Compound, Symmetry, Case, Theory, Remark, Result, experimental value
cubic perovskite ZrBaO3, -, "Ca on the Ba site (Ca_{Ba}), sublattice concentration 1/7", DFT (r2SCAN), doubtful: the result may have an error that comes from the set-up or the analysis, average nearest-neighbor distance at the 12-coordinate dopant site 2.944 Å, -
HfSc2Mg, R-3m, -, DFT (PBEsol), -, Debye characteristic temperature from elastic data 273.5 K, -
Ga6Te3SeS2, Cm, "2D form, 2L", r2SCAN+rVV10+SOC, doubtful, ionization potential 5.16 eV, -
AuCs3O, P6_3/mmc, "(10-10)-oriented surface, t_film = 6.7 Å", DFT (PBEsol), -, surface energy γ 0.09 J/m^2, -
Ru9MoNb2, P4/mmm, "neutral Mo-site vacancy (V_{Mo}), 48-atom simulation cell", r2SCAN+D3(BJ), -, "near-Fermi-level density of states (DOS, window half-width ≈ 0.4 eV) 1.052 states/eV per atom", -
GaInS2Se, Cm, "(010)-oriented surface, t_film = 3.8 Å", DFT (r2SCAN), -, ionization potential 6.25 eV, -
AlGaCl4, P2_1/c, "(001)-oriented surface, t_film = 9.4 Å", DFT (r2SCAN), -, ionization potential 7.45 eV, -
GaTa2C MAX phase, P6_3/mmc, "Pb on the Ta site (Pb_{Ta}), sublattice concentration 1/16", DFT (r2SCAN), -, lattice constant a 3.125 Å; length of lattice vector c 13.77 Å; average nearest-neighbor distance at the 3-coordinate dopant site 2.665 Å; volumetric strain based on volume per atom 2.806 %, -
ZnCdMg2S4, P3m1, "neutral Zn-site vacancy (V_{Zn}) (site 2 of 2), 48-atom cell, μi = μi(pure element)", DFT (PBEsol), -, E_f 4.30 eV, -
Ba2Cd2As3, C2/m, "neutral As vacancy (7-fold site), 42-atom cell", r2SCAN+D4, "doubtful: the moment doesn't fit the electron count, so bands are partly filled on this k-mesh", total spin moment per cell 0.500 Bohr magnetons; highest spin moment of any atom 0.026 Bohr magnetons, -
AlPtTi, P6_3/mmc, -, DFT (r2SCAN), -, "near-Fermi-level density of states (DOS, window half-width ≈ 0.4 eV) 0.695 states/eV per atom", -
Ir5Ru, Cmmm, -, DFT (PBEsol), -, "near-Fermi-level density of states (DOS, window half-width ≈ 0.2 eV) 0.858 states/eV per atom", -
TiV3O8, C222, -, AM05, doubtful: it includes the strain energy of another functional's geometry, formation energy from the elements -2.63 eV per atom, -
Zr6B2CS3, C2/m, "(100)-oriented surface, t_film = 15.0 Å", DFT (r2SCAN), -, surface energy γ 1.28 J/m^2, -
BiSF, P3m1, -, DFT-LDA, -, volume per atom 18.7 Å³ per atom, -
Ba3MnGe2O8, P-3m1, "neutral Mn-on-Ge antisite, 28-atom cell", LDA+U, -, total spin moment per cell 13 Bohr magnetons; highest spin moment of any atom 4.521 Bohr magnetons, -
ramsdellite-type TiO2, -, "Ge on the O site (Ge_{O}) (site 2 of 2), sublattice concentration 1/16", rMS-RPBEl, doubtful: it includes the strain energy of another functional's geometry, energy of substitution 6.66 eV, -
Mo3HfSe2Te6, P3m1, "Cl on the Te site (Cl_{Te}) (site 5 of 6), sublattice concentration 1/24", MACE-MPA-0 (machine-learned potential), doubtful: it includes the strain energy of another functional's geometry, energy of substitution -0.01 eV, -
InSiTe3, P-31m, "Lu on the In site (Lu_{In}), sublattice concentration 1/6", optB88-vdW, doubtful: it includes the strain energy of another functional's geometry, energy of substitution -2.52 eV, -
Al2PAs, P-6m2, "(11-20)-oriented surface, t_film = 10.9 Å", DFT (PBEsol), -, work function Φ 5.55 eV, -
Cu5YLa4, P4/mmm, -, HSEsol, -, calculated electronic band gap 0.00 eV, -
argutite (GeO2), -, "(100)-oriented surface, t_film = 11.1 Å", DFT (PBEsol), -, calculated electronic band gap 2.08 eV, "bulk GeO2 (rutile, P42/mnm): band gap 4.68 eV (10 K, optical absorption)"
Zn2Cd5Se7, R3m, "Te on the Se site (Te_{Se}) (site 3 of 7), sublattice concentration 1/21", DFT (r2SCAN), -, energy of substitution 0.34 eV, -
AlGa4Sb5, I-4, "(100)-oriented surface, t_film = 19.4 Å", PET-OMAD-S (machine-learned potential), -, surface energy γ 0.70 J/m^2, -